[DFT (PBE)] GeHf₅N₈ [Pm]: V/N = 15.5 A^3/atom
[DFT (PBEsol)] CoNi₂Cu₂ [R3̄m], (101̄0) in-plane biaxial strain of -0.5%: V/N = 10.7 A^3/atom
[DFT (PBE)] ZrNbN₂ [P3m1], [11̄00]–[0001] shear strain: +1.5%: density of states at the Fermi level = 0.822 states/eV per atom, average v_F = 2.625 10⁵ m/s, E_strain = 0.409 meV/atom, shear stress σ_s = 0.614 GPa
[DFT (r2SCAN)] TiTa₂NbO₈ [Immm], at a pressure of 2 GPa: V/N = 11.4 A^3/atom
[PET-OMat-S (machine-learned potential)] CsMnCl3 [R-3m], -1.5% uniaxial strain along [1-100] (remark: not the ground state): V/N = 29.0 A^3/atom; vs experimental value: unstrained CsMnCl3 (R-3m): volume = 27.94 Å³/atom (diffraction)
[MS2] Te [Pm3̄m], (110) in-plane biaxial strain of -1.5%: N(E) within ~0.2 eV of E_F = 0.542 states/eV per atom, ⟨σ_∥⟩ (tension positive) = -1.008 GPa
[DFT (PBE)] Na₃BiSe₃ [P2₁3]: V/N = 26.4 A^3/atom
[rev-vdW-DF2] B₂NP [P6̄m2]: harmonic mean of the directional hole effective masses = 0.122 m_e, G_H = 45.31 GPa, Young's modulus (Voigt–Reuss–Hill average) = 116.9 GPa, C11 = 439.1 GPa, C12 = 228.7 GPa
[DFT (PBEsol)] ordered Cd₀.₈₇₅Zn₀.₁₂₅S [P3m1]: lattice constant a = 4.070 Å, unit cell dimension c = 26.68 Å, density = 4.809 g/cm^3, average distance from each atom to its closest neighbor = 2.480 Å, shortest bond length from S to its first coordination sphere = 2.324 Å, distance from S to its farthest first-shell neighbor = 2.524 Å
[DFT (PBE)] TiAl [P6̄m2], (112̄0) in-plane biaxial strain of +1.6% (remark: without LO-TO splitting): highest-frequency Γ mode without LO–TO splitting = 319 cm-1
[DFT (r2SCAN)] AlN [F-43m], -1.6% biaxial strain in the (001) plane: static dielectric constant ε_0 = 7.9; vs experimental value: AlN (F-43m): static permittivity = 8.07 (film, from the ellipsometric dielectric function)
[DFT (PBEsol)] Mn2CoNi [Pmmm], -2% biaxial strain in the (001) plane: N(E) within ~0.4 eV of E_F = 1.246 states/eV per atom, largest local spin magnetic moment μ_spin = 1.927 Bohr magnetons, E_strain = 13.25 meV/atom, ⟨σ_∥⟩ (tension positive) = -10.23 GPa